Simulation summary

ScY₃C₂Se₂ [P3m1] was studied in optB88-vdW, where its average volume per atom equals 19 Å3/atom.

AlGa₂N₃ [I4̄m2] (ε_[110] = +0.8%, uniaxial) was studied in LAK, where its average volume per atom equals 11 Å3/atom.

Zn₂Ni₆N [Fm3̄m] was studied in HSE06, where its density of electronic states g(E) within roughly 0.2 eV on either side of the Fermi level equals 0.496 states/eV per atom.

K2Ba2AsP [P-4m2] was studied in PBEsol (remark: doubtful), where its average ε∞ equals 6.258 and its direction-averaged n(0) equals 2.502.

Within r2SCAN, AlGaP₂ [Pmc2₁] (remark: without LO-TO splitting) is found to have a highest-frequency Γ mode without LO–TO splitting of 439 1/cm.

RbClF2 [C2/m] was studied in r2SCAN, where its shear modulus (VRH average) equals 4.07 GPa, its Hill-averaged Young's modulus equals 10.99 GPa, its νH equals 0.350, its longitudinal sound velocity vl (polycrystalline) equals 2.542 km s⁻¹ and its transverse sound velocity vt of the polycrystalline aggregate equals 1.220 km s⁻¹.

Hf2ThO3I6 [Cm] was studied in HSE06+D3(BJ), where its average volume per atom equals 24 Å3/atom.

Within PBEsol, Ag₄FrBr₅ [Immm] is found to have a ΔHf of -0.6 eV/atom.

Within HSE06, Ga₂S₂Se [Cc] (-2% (001) biaxial strain) is found to have a theoretical min. direct gap of 2.779 eV, a strain energy Es of 3.787 meV per atom and a mean in-plane stress σ∥ (positive = tensile) of -1.374 GPa.

GaTi₃C₂ MAX phase was studied in HSE06, where its ΔHf equals -1.0 eV/atom.

Sc₂LaBr₃At₆ [Cm] was studied in HSE06+D3(BJ), where its average volume per atom equals 37 Å3/atom.

Within HISS, SnHgCu₂S₂Se₂ [C2] is found to have a theoretical bandgap of 1.1 eV.

Within r2SCAN+SOC, CdLa₂Ba [P4mm] is found to have an average volume per atom of 38 Å3/atom.

Within GW (G0W0@r2SCAN), AlBP₂ [Pmn2₁] (ε_[001] = +1.6%, uniaxial) is found to have a theoretical min. direct gap of 1.616 eV.

Within optB88-vdW, MoVN₂ [P3̄m1] is found to have a density of electronic states g(E) within roughly 0.2 eV on either side of the Fermi level of 0.504 states/eV per atom and a mean magnitude of the group velocity on the Fermi surface of 4.670 10⁵ m/s.

K2LiScI6 [I4/m] was studied in r2SCAN, where its theoretical bandgap equals 2.6 eV.

Within SevenNet-0 (machine-learned potential), Pb5Se4Te [C2/m] is found to have a ΔHf of -0.5 eV/atom.

Within LDA (VWN), ZrBaP₂ [R3̄m] is found to have a density of electronic states g(E) within roughly 0.2 eV on either side of the Fermi level of 0.199 states/eV per atom and a mean magnitude of the group velocity on the Fermi surface of 5.425 10⁵ m/s.

Within LDA, Co₂TaMg [P4/mmm] is found to have a magnetic moment of 0.0 μ_B/atom.

Within HISS, WHfSi₂C₄ [P3m1] is found to have a theoretical bandgap of 0.0 eV.

Within HSE06, SiSO [I2₁2₁2₁] is found to have a theoretical bandgap of 4.7 eV.

SnTi₃O₈ [C222] was studied in rigid-ion Morse (force field), where its E_mix (ref. TiO₂ and SnO₂, both I41/amd) equals 5.001 meV per atom.

AsSBr [P21/m] was studied in r2SCAN+D3(BJ) (remark: without LO-TO splitting), where its highest-frequency Γ mode without LO–TO splitting equals 352 1/cm.

Ca₂SiF₈ [C2/m] was studied in SCAN+rVV10, where its ΔHf equals -3.9 eV/atom.

Within RS-DDH, AuZnRbS₂ [Cmme] is found to have a theoretical min. direct gap of 3.291 eV.

Ga2SiSe [I-42d] was studied in PBEsol (remark: doubtful), where its static dielectric constant ε0 equals 16.

Within HSE06, MgSn₅S₄Te₂ [P3m1] (lattice fixed to that of Cd₅MgS₄Te₂) is found to have a density of electronic states g(E) within roughly 0.4 eV on either side of the Fermi level of 0.300 states/eV per atom.

Within r2SCAN+SOC, Au₅ScSi [P4/mmm] is found to have a ΔHf of -0.3 eV/atom.

In the lab, LiZnP (F-43m) shows a volume of 16.08 Å³/atom (diffraction). Within PET-MAD-S 1.6 (machine-learned potential), LiZnP [F-43m] is found to have an average volume per atom of 16 Å3/atom.

Experiment gives unstrained Ag (phase not stated) a band gap of 0 eV (a metal, no gap). 2H-metallic silver ([0001], [112̄0] shear strain component = +4.5%) was studied in PBEsol, where its theoretical bandgap equals 0.0 eV.

Within MS-PBEl, MgMo2O4 [Fd-3m] (at 3 GPa) is found to have a density of electronic states g(E) within roughly 0.4 eV on either side of the Fermi level of 0.468 states/eV per atom.

Within LDA, LiVOsSn [F-43m] is found to have an average volume per atom of 14 Å3/atom.